crystal; symmetry; system; functional; remark; result; lab value
BN; F-43m; (110) surface, 3.8 Å film; PBEsol; -; ionization potential 6.27 eV; -
SrPb3S2Se2; R-3m; -; HSE06; -; "computed widest gap near the Fermi level 1.341 eV; computed gap between filled and empty levels 1.341 eV"; -
SrPbHfTiO6; Pmmm; -; PBE+U; -; hole mass (harmonic mean over directions) 0.505 m_e; -
YScInN3; I4mm; (110) surface, 9.4 Å film; PBE; doubtful: it includes the strain energy of another functional's geometry; surface energy 0.78 J/m²; -
CdI2-type HfSe2; -; neutral H in an interstitial position, +0.8% biaxial (0001) strain, 27-atom supercell, Hf-rich conditions; MACE-MPA-0+D3(BJ) (machine-learned potential); -; formation energy 0.57 eV; -
(100) CrPAs surface; C2/m; 10.9 Å thick film; PBE; doubtful: it includes the strain energy of another functional's geometry; surface energy 1.23 J/m²; -
ZrWC2; P-6m2; (11-20) surface, 6.1 Å film; PET-OMAD-S (machine-learned potential); -; surface energy 2.66 J/m²; -
(010) Nb5VN3 surface; Cm; 9.1 Å thick film; PBE; -; computed band gap 0.00 eV; -
galena (PbS); -; (110)-oriented surface, 8.5 Å thick film; r2SCAN; -; electron affinity 3.16 eV; PbS (Fm-3m): electron affinity = 4.6 eV (300 K)
(110) body-centered cubic V surface; -; 8.4 Å thick film; PBE; -; work function 4.78 eV; V (bcc, Im-3m): work function = 4.3 eV (photoelectric emission)
V2Mn; P-3m1; -; PBE; -; density of states within about 0.4 eV of the Fermi level 0.823 states/eV per atom; -
Cs2Rb2Au7Sn2; R3m; -; PBEsol; -; "density of states within about 0.4 eV of the Fermi level 0.256 states/eV per atom; energy of mixing from Cs4Au7Sn2 and Rb4Au7Sn2 in the R-3m structure 0.630 meV/atom"; -
ordered In0.5GaAl0.5S3; Cm; free-standing 2D crystal, 2 monolayers; vdW-DF2; doubtful; ionization potential 6.36 eV; -
ordered In0.5Ga0.5; Pm-3m; neutral Ga vacancy defect, 32-atom supercell, Ga-rich conditions; PBEsol; doubtful; formation energy -0.13 eV; -
CdMnS2; R3m; In incorporated on the Mn sublattice, x_In = 14.3%; PBEsol; -; computed gap between filled and empty levels 0.000 eV; -
InSe; R3m; free-standing 2D crystal, 1 layer thick; PBE+D3(BJ); -; computed band gap 1.68 eV; InSe (R3m): optical gap = 2.84 eV (nanostructure, 1 layer, 300 K, Photoluminescence)
(0001) ilmenite-type ZnTiO3 surface; -; 9.2 Å thick film; PW91; doubtful: it includes the strain energy of another functional's geometry; surface energy 0.55 J/m²; -
NiZnAl4; I422; Ag incorporated on the Zn sublattice, on 1 of 4 sublattice sites; PBEsol; -; density of states within about 0.4 eV of the Fermi level 0.385 states/eV per atom; -
CaMg2; P63/mmc; -; r2SCAN; doubtful; density of states within about 0.4 eV of the Fermi level 0.661 states/eV per atom; -
IrCoSi2; P21; -; MACE-MPA-0+D3(BJ) (machine-learned potential); -; formation energy -0.72 eV per atom; -
(100) theta-Al2O3 surface; -; 17.3 Å thick film; PBEsol; -; electron affinity 2.60 eV; Al2O3 (amorphous): electron affinity = 3 eV
SnGeSe2; Pmc21; sheet, 1 layer; r2SCAN+rVV10; doubtful: it includes the strain energy of another functional's geometry; formation energy -0.19 eV per atom; -
ordered W0.5Mo0.5S0.5Se1.5; Pmn21; -; PBE+D3(BJ); -; lowest optical phonon at the zone centre (negative if imaginary) 28.27 cm⁻¹; -
GaAl5N6; P31m; (10-10) surface, 14.1 Å film; WC; -; ionization potential 5.87 eV; -
(11-20) SnCdTe2 surface; R-3m; 6.5 Å thick film; PBEsol; -; "mean distance to the nearest neighbour 2.900 Å; distance between the film's outermost nuclei 4.498 Å; shortest distance between two atoms 2.834 Å"; -
Sr5Ta2Nb2O15; P-3m1; -; r2SCAN; -; volume 13.3 Å³ per atom; -
(001) Fe3Ni4 surface; C2/m; 11.6 Å thick film; PBE; -; "mean distance to the nearest neighbour 2.448 Å; distance between the film's outermost nuclei 10.53 Å; shortest distance between two atoms 2.405 Å"; -
(110) CoNiIn2 surface; P4/mmm; 4.3 Å thick film; MACE-MPA-0 (machine-learned potential); -; surface energy 0.99 J/m²; -
ordered W0.5Mo0.5Se2; C2/m; free-standing 2D crystal, 1 layer thick; r2SCAN+D3(BJ); -; "mean distance to the nearest neighbour 2.528 Å; height between the outermost atoms 3.326 Å; lattice constant a 3.304 Å; lattice constant b 5.724 Å"; -
MoTe4Br; P-1; free-standing 2D crystal, 2 monolayers; LDA; -; cleavage energy 0.26 J/m²; -
(001) Ni surface; -; 5.2 Å thick film; LDA; -; surface energy 2.94 J/m²; Ni (Fm-3m): mean surface energy = 1.86 J/m²
(010) TiSi surface; Cmmm; 16.5 Å thick film; PBEsol; -; "mean distance to the nearest neighbour 2.620 Å; distance between the film's outermost nuclei 14.51 Å; shortest distance between two atoms 2.619 Å"; -